Calculated properties

2H-SiC (space group P63mc), -1.5% uniaxial strain along [11-20] | PBE+D3 | average volume per atom: 10.3 Å^3/atom [observed: unstrained SiC (P63mc): volume 10.34 Å³/atom (diffraction)]
hexagonal BiPd (space group P6₃/mmc, No. 194) | LDA | theoretical E_gap: 0.00 eV [observed: BiPd (orthorhombic, Cmc21): band gap 0 eV (a metal, no gap)]
BaPbHf2O6 (space group P4/mmm) | SevenNet-l3i5 (machine-learned potential) | lowest optical phonon frequency at Γ (imaginary shown as negative): -79.91 1/cm
tetragonal TiHfPb₂O₆ (space group P4mm, No. 99) | r2SCAN | crystal density: 9.095 g/cc | mean nearest-neighbor separation: 2.049 Å | lattice parameter along the a axis: 5.653 Å | lattice constant c: 4.210 Å | smallest separation between any lead atom and another atom: 2.543 Å
monoclinic GeHf₅N₈ (space group Pm, No. 6) | PET-MAD-S 1.6 (machine-learned potential) | ΔEf: -1.45 eV atom⁻¹
trigonal Al₆NiCo₂ (space group P-3m1, No. 164) | LDA | density of electronic states g(E) within roughly 0.2 eV on either side of the Fermi level: 0.573 states/eV per atom
monoclinic GaIn₃N₃As (space group Pm, No. 6), uniaxially strained by -2.4% along [100] | r2SCAN | theoretical E_gap: 0.00 eV
Si2CGe (space group P3m1) | LDA (remark: doubtful: it includes the strain energy of another functional's geometry) | ΔEf: 0.34 eV atom⁻¹
ZrHf₂S₃Se₃, sheet, uniaxial strain εxx = +1%, x ∥ shortest lattice vector | PBEsol | direction-averaged hole mass mh (harmonic mean): 0.194 m₀ | strain energy Es: 0.834 meV/atom | σ2D (uniaxial, tensile positive): 0.728 N/m
B2 NiMn (space group Pm-3m, No. 221), cell parameters taken from MnZn | PBE+SOC | density of electronic states g(E) within roughly 0.2 eV on either side of the Fermi level: 0.729 states/eV per atom | average Fermi velocity: 3.057 10⁵ m/s | largest on-site spin moment: 3.515 Bohr magnetons
CdMnTi2O6 (space group R3), +0.75% biaxial strain in the (0001) plane | PBE (remark: doubtful) | theoretical E_gap: 1.50 eV
hexagonal ZrTaN₂ (space group P-6m2, No. 187) | PBEsol | lowest optical phonon frequency at Γ (imaginary shown as negative): 143.5 1/cm
hexagonal Al₂Ta (space group P6₂22, No. 180), under an applied pressure of 4 GPa | PBEsol | average volume per atom: 16.0 Å^3/atom
trigonal PbSi₅ (space group P3m1, No. 156), uniaxially strained by -2.4% along [0001] | LDA | density of electronic states g(E) within roughly 0.2 eV on either side of the Fermi level: 0.144 states/eV per atom
trigonal Al₆NAs₅ (space group P3m1, No. 156) | GFN1-xTB (tight binding) | average volume per atom: 20.0 Å^3/atom
P, sheet | PBE | lattice parameter along the a axis: 3.306 Å | lattice constant b: 4.629 Å | mean nearest-neighbor separation: 2.228 Å | separation of the outermost nuclei along the surface normal: 2.111 Å
orthorhombic TiSnN₂Cl₂ (space group Pmm2, No. 25) | LDA | ΔEf: -1.21 eV atom⁻¹
monoclinic Mo₃VC₂ (space group Pc, No. 7), -2% (001) biaxial strain | PBEsol | lattice parameter along the a axis: 4.558 Å | lattice constant b: 5.828 Å | lattice constant c: 5.221 Å | crystal density: 8.690 g/cc | mean nearest-neighbor separation: 2.037 Å | min. Mo–1NN distance: 2.053 Å
SnZrGe2Si2N8 (space group Pm), +1.5% biaxial strain in the (010) plane | PBE | maximum first-shell Sn–neighbour separation r_max: 2.068 Å | perpendicular strain ε⊥ along the (010) normal: -0.660 %
GeSb2Se4 (space group I-4m2) | PET-MAD-S 1.6 (machine-learned potential) (remark: without LO-TO splitting) | highest-frequency Γ mode without LO–TO splitting: 138 1/cm
wurtzite AlAs (space group P63mc) | GW (G0W0@PBE) | theoretical E_gap: 2.40 eV [observed: AlAs (F-43m): band gap 2.2 eV (298 K)]
tetragonal TiHfSr₂O₆ (space group P4/mmm, No. 123), uniaxially strained by +1% along [110] | PBEsol | average volume per atom: 13.0 Å^3/atom
rhombohedral Li₂Br₃ (space group R-3c, No. 167) | PBEsol | lattice parameter along the a axis: 6.855 Å | lattice constant c: 16.55 Å | crystal density: 3.751 g/cc | mean nearest-neighbor separation: 2.593 Å | min. Br–1NN distance: 2.593 Å | maximum first-shell Br–neighbour separation r_max: 2.735 Å
tetragonal HfAl₂BaO₆ (space group P4/mmm, No. 123), under an applied pressure of 20 GPa | HSE06@PBE | theoretical E_gap: 3.92 eV